Q: What does r2SCAN give for SrPt₄Ag (No. 216)?
A: The near-Fermi-level density of states (DOS, window half-width ≈ 0.4 eV) is 0.528 states/eV per atom and the highest phonon frequency at q = 0 for the cell used in the calculation is 222.8 cm-1.

Q: What does PBEsol give for SnSiO₄ (No. 1)?
A: The atomic volume is 19 Å^3/atom.

Q: What does LAK give for Ti₂Cu₂C (No. 166) (remark: doubtful: it includes the strain energy of another functional's geometry)?
A: The formation energy is -0.3 eV atom⁻¹.

Q: What does GLLB-SC give for Sr₂SnSe₃ (No. 164)?
A: The effective mass of electrons is 0.30 m_0.

Task: estimate the HSE06 result for NaAlSbH (No. 186).
Answer: computed Eg (direct) 2.777 eV

Q: What does r2SCAN give for AgInSTe (I212121)?
A: The atomic volume is 29 Å^3/atom.

Q: What does evGW0@r2SCAN give for ZrSn₃S₆Se₂ (No. 166) (lattice parameters set to TiSn₃S₆Se₂ values)?
A: The computed bandgap is 1.3 eV.

Task: estimate the SOGGA result for MgLaY (No. 107).
Answer: atomic volume 29 Å^3/atom

Experiment gives PdSi (Pnma) a volume of 14.51 Å³/atom (diffraction).
Q: What does PBEsol give for PdSi (No. 129)?
A: The atomic volume is 14 Å^3/atom.

Task: estimate the LDA result for HfPdAgSn (No. 216).
Answer: lowest zone-center optical phonon frequency (negative if imaginary) 105.5 cm-1

Q: What does CAM-B3LYP give for Al₃AsSb₂ (No. 44)?
A: The computed Eg (direct) is 4.531 eV.

Task: estimate the r2SCAN result for SrIrAl4Si2 (P4/mmm) (on the lattice of CaIrAl4Si2).
Answer: basal-plane resistivity due to electron-phonon scattering at room temperature 23.20 μΩ·cm, phonon contribution to the c-axis resistivity at room temperature 40.21 μΩ·cm, electron-phonon interaction constant lambda 0.261 and electron mean free path (EMFP) at room temperature 13.61 nm